1. ordered Hf0.5Ti0.5Si2 [Amm2, #38], -1.5% biaxial strain in the (010) plane: PBE volume 15.1 Å³ per atom
2. ordered ZnS0.5Se0.5 [P-4m2, #115], +3% biaxial strain in the (001) plane: Stillinger-Weber (force field) volume 22.1 Å³ per atom
3. Ga3Al2Sb5 [R3m], +1.5% biaxial strain in the (0001) plane: PBE volume 30.8 Å³ per atom
4. SbB7N8 [Cm, #8], -0.75% uniaxial strain along [010]: GFN1-xTB (tight binding) volume 10.9 Å³ per atom
5. ZrHfSi2O8 [I-4m2, #119], -1% biaxial strain in the (110) plane: PBE volume 11.0 Å³ per atom
6. Al3RhRu4Ti2 [P4mm, #99], -1.5% biaxial strain in the (110) plane: PET-OMAD-S (machine-learned potential) volume 13.3 Å³ per atom
7. ZrNiNaO4 [Imma, #74]: PBE+U volume 12.9 Å³ per atom
8. HfTi3Si4 [Pmmm], +1% biaxial strain in the (010) plane: PET-MAD-S 1.6 (machine-learned potential) volume 15.3 Å³ per atom
9. NaBiS2 [P4/mmm], at 4 GPa: PBEsol volume 21.1 Å³ per atom
10. AlBNP [P-6m2], +1.5% biaxial strain in the (0001) plane: PBE+D3 volume 15.1 Å³ per atom
11. 24R-silicon carbide, +2.4% biaxial strain in the (10-10) plane: PBE volume 10.9 Å³ per atom [experiment: unstrained SiC (24-layer polytype, R3m): volume 10.37 Å³/atom (diffraction)]
12. ordered CdSe0.5Te0.5 [P3m1, #156], -1% uniaxial strain along [1-100]: PBEsol volume 30.8 Å³ per atom
13. Rh6ScC2S2 [Pm, #6]: BLYP volume 14.9 Å³ per atom
14. TaCsS3 [P63mc, #186], +1% biaxial strain in the (0001) plane: PET-OMat-S (machine-learned potential) volume 30.6 Å³ per atom
15. PtZrSi [P42/mmc, #131]: PBEsol volume 19.1 Å³ per atom [experiment: PtZrSi (Pnma): volume 16.17 Å³/atom (295 K, diffraction)]
16. Ga5AlPAs5 [P3m1], +1.5% uniaxial strain along [1-100]: SevenNet-0 (machine-learned potential) volume 23.4 Å³ per atom
17. Sr2HfTiO6 [Fm-3m]: PET-MAD-S 1.6 (machine-learned potential) volume 12.9 Å³ per atom
18. rhombohedral potassium niobium oxide, -0.5% uniaxial strain along [11-20]: PBE volume 13.4 Å³ per atom [experiment: unstrained KNbO3 (P4mm): volume 12.98 Å³/atom (diffraction)]
19. blue gold (In2Au): PET-MAD-S 1.6 (machine-learned potential) volume 23.7 Å³ per atom [experiment: volume 22.91 Å³/atom (diffraction)]
20. BiCo2CuO4 [C2/m, #12], at 15 GPa: LDA volume 10.2 Å³ per atom
21. FeCrSb2 [P-3m1, #164]: PBEsol volume 17.7 Å³ per atom
22. VTiTa2C4 [Pmmm, #47], +0.8% biaxial strain in the (010) plane: PET-OMat-S (machine-learned potential) volume 10.7 Å³ per atom
23. WMoTe4 [C2/m]: rev-vdW-DF2 volume 25.4 Å³ per atom
24. rock-salt YSb [Fm-3m]: r2SCAN volume 30.0 Å³ per atom [experiment: volume 29.28 Å³/atom (diffraction)]